Simulation summary

AM05 predicts that Sr2NbTiO6 (space group P4/mmm, no. 123) (+2.25% shear strain between [110] and [001]) has an electronic density of states near the Fermi level (within about 0.2 eV) of 0.199 states/eV per atom.

When unstrained Si3N4 (P63/m) is measured, the highest zone-centre phonon is 1047 cm⁻¹ (Raman). GGA-PBEsol predicts that willemite-II silicon nitride (-1.5% biaxial strain in the (001) plane) (remark: without LO-TO splitting) has a highest phonon wavenumber at q = 0 (without LO–TO splitting) of 936 cm^-1.